How well do first-principles methods describe PbAl(OH)2F3 (P-1)?

Density. Calculations give 5.58 g/cm³ with r²SCAN+rVV10, 5.308 g/cm³ with HSE06 hybrid DFT and 5.197 g/cm³ with DFT (PBE). In the lab it is 5.36 g/cm³ (artroeite, single crystal, specific gravity) and 5.47 g/cm³ (artroeite, single crystal, X-ray cell).

Volume. Calculations give 11.3 Å³/atom with HSE06 hybrid DFT, 10.96 Å³/atom with DFT (PBEsol), 11.47 Å³/atom with CHGNet 0.3.0 (machine-learned potential), 10.76 Å³/atom with r²SCAN+rVV10, 11.01 Å³/atom with r2SCAN meta-GGA, 11.54 Å³/atom with DFT (PBE) and 11.48 Å³/atom with SevenNet-l3i5 (machine-learned potential). In the lab it is 11.03 Å³/atom (diffraction).